Simulation summary

Compound & Space group & Case & Method & Remark & Result & measured \\
\hline
NaVSe2 & R-3m & - & PET-OMat-S (machine-learned potential) & - & V/N 21 Å³ per atom & - \\
InLiO & P4/mmm & - & PBE & - & density of states within about 0.4 eV of the Fermi energy 0.159 states/eV per atom & - \\
HgBe$_{2}$STe$_{2}$ & P3m1 & - & PBE & - & G$_{VRH}$ 12.57 GPa; VRH Young's modulus 34.79 GPa; elastic constant C$_{11}$ 55.41 GPa; elastic constant C$_{12}$ 46.85 GPa; elastic constant C$_{13}$ 33.49 GPa; elastic constant C$_{33}$ 124.5 GPa & - \\
BaCaTi$_{2}$O$_{6}$ & Amm2 & - & PBEsol & without LO-TO splitting & top zone-centre optical mode 757 cm⁻¹ & - \\
Na$_{2}$Fe$_{2}$Ge$_{2}$O$_{7}$ & Ama2 & - & PBE+U & - & net magnetic moment μ 0.0 μB/atom & - \\
NbRe$_{3}$S$_{4}$Te$_{4}$ & R3m & - & PET-MAD-S 1.6 (machine-learned potential) & - & V/N 22 Å³ per atom & - \\
PbCa$_{2}$F$_{6}$ & P$\bar{3}$m1 & - & PBEsol & - & compression modulus 81 GPa & - \\
YSc$_{4}$GaN$_{6}$ & Cmmm & (010) biaxial strain, ε = +0.8% & PET-MAD-S 1.6 (machine-learned potential) & - & V/N 12 Å³ per atom & - \\
Ni4SiGe3 & Pm & +3% biaxial strain in the (100) plane & PBEsol & - & V/N 13 Å³ per atom & - \\
NbMo & Cmmm & - & PBE & without LO-TO splitting & top zone-centre optical mode 241 cm⁻¹ & - \\
ordered Mg$_{0.25}$Zn$_{0.75}$O & Pmm2 & +0.8% [100] uniaxial strain & HSE06 & - & computed band gap 2.8 eV & Mg0.25Zn0.75O (alloy, P63mc): band gap 3.83 eV (film, optical absorption) \\
SnGe$_{4}$Se$_{3}$Te$_{2}$ & R3m & - & PBEsol & doubtful: the gap is so narrow that the bands may be inverted & m$_{h}$* (harmonic average over directions) 0.171 mₑ & - \\
GeSiCSn & R3m & -3% biaxial strain in the (0001) plane & PET-OMat-S (machine-learned potential) & - & strain energy E$_{s}$ 22.67 meV per atom; half-trace of the in-plane stress tensor (compression negative) -6.398 GPa & - \\
YScN$_{2}$ & P4/mmm & +5.4% [001]/[110] shear strain & PBE0 & doubtful: the step to a band edge, which was taken from another method's bands, may not hold here & computed band gap 1.6 eV & - \\
wurtzite CdS & P6$_{3}$mc & - & PBEsol & - & lowest optical phonon frequency at Γ (imaginary shown as negative) 41.84 cm⁻¹ & - \\
BaSrHfZrO$_{6}$ & P4/nmm & - & PBEsol & - & formation enthalpy -3.4 eV/atom & - \\
MnGa$_{2}$Se$_{4}$ & I$\bar{4}$2m & (001) biaxial strain, ε = -2.4% & PBE & - & relative change in the (001) interplanar spacing 2.305 % & - \\
HfTi$_{2}$VO$_{8}$ & Pmmm & +3.6% [010]/[001] shear strain & PBE & - & mean nearest-neighbor separation 1.972 Å; shortest Ti–neighbor distance in the first coordination shell 1.944 Å; longest center-to-vertex distance in the Ti coordination polyhedron 2.053 Å & - \\
Si$_{2}$GeO$_{6}$ & C2 & (001) biaxial strain, ε = -2% & CHGNet 0.3.0 (machine-learned potential) & - & V/N 13 Å³ per atom & - \\
MoSSe & P6$_{3}$mc & - & PBE+D3(BJ) & - & V/N 18 Å³ per atom & - \\
TaNbO5 & Pmc21 & -1.5% biaxial strain in the (010) plane & r2SCAN & - & average electron effective mass 0.81 mₑ & - \\
ordered W$_{0.5}$Mo$_{0.5}$Te$_{2}$ & P$\bar{6}$m2 & - & rVV10 & - & a-axis length 3.605 Å; c 14.27 Å; mass density 8.171 g/cc; mean nearest-neighbor separation 2.772 Å & - \\
Sr2NiReO6 & Fm-3m & - & PBE & doubtful & net magnetic moment μ 0.0 μB/atom & - \\
Mg$_{2}$Cd$_{4}$ZnSe$_{7}$ & R3m & - & PBE & - & computed direct band gap 1.128 eV & - \\